DFT results

Experiment gives SrO (Fm-3m) a volume of 17.01 Å³/atom (diffraction). According to r2SCAN+D4, rock-salt strontia has a V/N of 17.1 Å^3/atom. At the HSE06 level, CsCaP in P4/nmm (at 4 GPa) shows a calculated direct band gap of 2.462 eV.